{"formula": "tetragonal manganese zinc aluminum carbide Mn6ZnAlC2", "sg": "P4/mmm, #123", "xc": "DFT-PBEsol", "density of states within about 0.2 eV of the Fermi level [states/eV per atom]": 0.814, "spin polarisation near the Fermi level [%]": -39.33, "largest spin moment on one atom [μB]": 2.303}
{"formula": "niobium molybdenum sulfide NbMoS4", "case": "ultrathin sheet", "xc": "DFT-PBE", "lattice constant a [Å]": 3.276, "lattice constant b [Å]": 5.683, "mean distance to the nearest neighbour [Å]": 2.432, "height between the outermost atoms [Å]": 3.124}
{"formula": "monoclinic cadmium phosphide CdP2", "sg": "P2_1/c, #14", "xc": "DFT-PBE", "hole mass (harmonic mean over directions) [m_e]": 0.328}
{"formula": "ScSbSeTe2", "sg": "R3m", "case": "-3% biaxial strain in the (0001) plane, other dimensions held", "xc": "vdW-DF-cx", "remark": "doubtful", "density of states within about 0.2 eV of the Fermi level [states/eV per atom]": 0.049}
{"formula": "orthorhombic strontium magnesium europium phosphide Sr3Mg2Eu2P6", "sg": "Pbam, #55", "xc": "PBE+U", "largest spin moment on one atom [μB]": 6.620}
{"formula": "cubic BaTiO3", "sg": "Pm-3m, #221", "case": "shear strain of +3.6% between the [001] and [110] directions", "xc": "DFT-r2SCAN", "energy relative to the unstrained cell [meV/atom]": 6.806, "shear stress [GPa]": 4.754}
{"formula": "rhombohedral cesium lithium scandium chloride Cs2LiScCl6", "sg": "R-3m, #166", "xc": "PET-MAD-S 1.6 (machine-learned potential)", "volume [Å³/atom]": 27.7, "measured": "volume = 27.66 Å³/atom (diffraction)"}
{"formula": "monoclinic Zr-W-Ga compound ZrWGa6", "sg": "C2/m, #12", "case": "+2% (010) biaxial strain", "xc": "DFT-PBE", "calculated band gap [eV]": 0.00}
{"formula": "cubic ruthenium germanide RuGe", "sg": "Pm-3m, #221", "case": "lattice fixed to that of RuSi", "xc": "DFT-r2SCAN", "calculated band gap [eV]": 0.00, "measured": "unstrained RuGe (B20 cubic, P213): band gap = 0.15 eV (ceramic, electrical resistivity)"}
{"formula": "trigonal Sn2SSe2Te", "sg": "P3m1, #156", "case": "+1% (0001) biaxial strain", "xc": "PBE+D3(BJ)", "strain normal to the (0001) plane [%]": -1.174}
{"formula": "1T-PtS2", "sg": "P-3m1, #164", "case": "-2.4% (0001) biaxial strain", "xc": "GFN1-xTB (tight binding)", "energy relative to the unstrained cell [meV/atom]": 0.830, "mean in-plane stress, positive in tension [GPa]": -0.076}
{"formula": "hexagonal Gd-Ni compound GdNi5", "sg": "P6/mmm, #191", "case": "uniaxial strain ε = +1.5% along [11-20]", "xc": "DFT-PBEsol", "density of states within about 0.2 eV of the Fermi level [states/eV per atom]": 1.122, "spin polarisation near the Fermi level [%]": -12.22, "largest spin moment on one atom [μB]": 6.869, "energy relative to the unstrained cell [meV/atom]": 1.717, "uniaxial stress, positive in tension [GPa]": 2.699}
{"formula": "hexagonal WCrP2Br2", "sg": "P-6m2, #187", "case": "lattice fixed to that of WMoP2Br2", "xc": "DFT (LDA)", "density of states within about 0.2 eV of the Fermi level [states/eV per atom]": 1.122, "spin polarisation near the Fermi level [%]": 33.02, "largest spin moment on one atom [μB]": 1.858}
{"formula": "monoclinic Mg6SSe5", "sg": "Cm, #8", "xc": "PET-OMAD-S (machine-learned potential)", "formation energy [eV/atom]": -1.25}
{"formula": "W2S3Se", "case": "ultrathin sheet", "xc": "HSE06@PBE", "remark": "doubtful", "electron affinity [eV]": 3.12}
{"formula": "tetragonal barium lead tungsten oxide Ba2PbWO6", "sg": "I4/m, #87", "xc": "DFT-PBEsol", "calculated smallest direct gap [eV]": 1.901}